Calculated properties

V2Pt9Au (No. 123), point defect Au_V^0, cell size N_atoms = 24 by DFT-PBEsol => density of electronic states g(E) within roughly 0.4 eV on either side of the Fermi level 1.001 states/eV per atom, total spin moment per cell 0.000 μ_B, maximum spin magnetic moment on a single atom 0.000 μ_B
LaY3Bi2AsTe (C2/m) by DFT-HSE06 => density of electronic states g(E) within roughly 0.4 eV on either side of the Fermi level 0.274 states/eV per atom, excess enthalpy over a mechanical mixture of P2/m La4Bi2AsTe and P2/m Y4Bi2AsTe 26.21 meV atom⁻¹
Ru2CoAl3 (No. 129), point defect Ru_Al^0 (8-fold site), cell size N_atoms = 24 by DFT-PBEsol => density of electronic states g(E) within roughly 0.4 eV on either side of the Fermi level 0.636 states/eV per atom, DOS spin polarization near EF 0.09 %, maximum spin magnetic moment on a single atom 0.986 μ_B
BaW4O12 (Im-3m), Ti substituting for W, 1 in 8 by OFR2 => density of electronic states g(E) within roughly 0.4 eV on either side of the Fermi level 0.120 states/eV per atom
AgIn3Sn2S8 (No. 160), point defect Pb_Sn (6-fold site), on 1 of 4 sublattice sites by DFT-r2SCAN => density of electronic states g(E) within roughly 0.4 eV on either side of the Fermi level 0.048 states/eV per atom
D03 Fe3Ge by DFT-HSE06 => density of electronic states g(E) within roughly 0.4 eV on either side of the Fermi level 0.567 states/eV per atom, DOS spin polarization near EF -59.08 %, maximum spin magnetic moment on a single atom 2.834 μ_B; vs experiment: Fe3Ge (Pm-3m): ordered moment = 2.2 μB (for Fe, by magnetisation measurements)
Sc3ZrO6 (P21/m) by TASK => density of electronic states g(E) within roughly 0.4 eV on either side of the Fermi level 0.069 states/eV per atom
Fe2AlB2 MAB phase, point defect Ni_Fe, on 1 of 10 sublattice sites by DFT-HSE06 => density of electronic states g(E) within roughly 0.4 eV on either side of the Fermi level 0.113 states/eV per atom, DOS spin polarization near EF 24.13 %, total spin moment per cell 16.99 μ_B, maximum spin magnetic moment on a single atom 2.115 μ_B
EuLaI4 (C2/c), Sr substituting for Eu, 1 in 4 by DFT-r2SCAN (remark: doubtful) => density of electronic states g(E) within roughly 0.4 eV on either side of the Fermi level 0.350 states/eV per atom
cubic Laves phase TiCr2, point defect Mn_Cr, on 1 of 16 sublattice sites by HISS => density of electronic states g(E) within roughly 0.4 eV on either side of the Fermi level 0.350 states/eV per atom
Sr6N2OF3 (No. 12), point defect Cu_i^0, cell size N_atoms = 36 by DFT-r2SCAN => density of electronic states g(E) within roughly 0.4 eV on either side of the Fermi level 0.112 states/eV per atom
K3N (No. 193), point defect P_N, on 1 of 6 sublattice sites by DFT-PBEsol => density of electronic states g(E) within roughly 0.4 eV on either side of the Fermi level 0.791 states/eV per atom